Simulation summary

Fe1 P1 Sc1 (space group Pnma) by r2SCAN => net magnetization 0.67 Bohr magnetons per atom
Cl2 Mg1 O8 (space group R-3) by r2SCAN+rVV10 => net magnetization 0.00 Bohr magnetons per atom
AuPb3 (space group Pm-3m) by r2SCAN => net magnetization 0.00 Bohr magnetons per atom
wurtz-stannite Li2CdSiS4 by r2SCAN => net magnetization 0.00 Bohr magnetons per atom
Be4 Fe1 Lu1 (space group P-6m2) by r2SCAN => net magnetization 0.00 Bohr magnetons per atom
H1 Mo2 N1 (space group I41/amd) by r2SCAN => net magnetization 0.00 Bohr magnetons per atom
H7 La1 Ni2 (space group P6/mmm) by r2SCAN => net magnetization 0.00 Bohr magnetons per atom
Ni-diopside (CaNiSi2O6) by r2SCAN+U => net magnetization 0.00 Bohr magnetons per atom
As1 Cr1 Ni1 (space group P4/nmm) by PBE => net magnetization 0.98 Bohr magnetons per atom [measured: As1 Cr1 Ni1 (P-62m): saturation moment per atom 0.3713 μB (powder, 4.2 K, SQUID magnetometry)]
SrNiTeO6 (space group P6322) by r2SCAN+U => net magnetization 0.00 Bohr magnetons per atom
Ga2 Ni2 Sc1 Ti1 (space group P63/mmc) by r2SCAN => net magnetization 0.00 Bohr magnetons per atom
ordered Be3As1.5P0.5 (space group C2) by r2SCAN => net magnetization 0.00 Bohr magnetons per atom
Cs3FeWO5 (space group Cmc21) by r2SCAN+U => net magnetization 0.00 Bohr magnetons per atom
Be2 F1 O4 P1 (space group Cc) by r2SCAN => net magnetization 0.00 Bohr magnetons per atom
Li3Sr4H12 (space group I4/mmm) by r2SCAN => net magnetization 0.00 Bohr magnetons per atom
In4 Pt1 Te2 (space group I4/mcm) by r2SCAN => net magnetization 0.00 Bohr magnetons per atom
Al1 C2 K1 O6 (space group R-3) by r2SCAN+rVV10 => net magnetization 0.00 Bohr magnetons per atom
Cs1 Pb1 Tl1 (space group I-42m) by r2SCAN => net magnetization 0.00 Bohr magnetons per atom
Fe1 S5 Th2 (space group C2/c) by r2SCAN+rVV10 => net magnetization 0.00 Bohr magnetons per atom
B2 Mo1 Ta3 (space group Amm2) by r2SCAN => net magnetization 0.00 Bohr magnetons per atom
Hf1 O6 Ti2 (space group C2/m) by r2SCANh => net magnetization 0.00 Bohr magnetons per atom
I3 Rb1 Yb1 (space group Pnma) by r2SCAN+rVV10 => net magnetization 0.00 Bohr magnetons per atom
O4 Sr1 Tl2 (space group Fd-3m) by r2SCAN => net magnetization 0.00 Bohr magnetons per atom
Li2 S4 Si1 Zn1 (space group I-4) by r2SCANh => net magnetization 0.00 Bohr magnetons per atom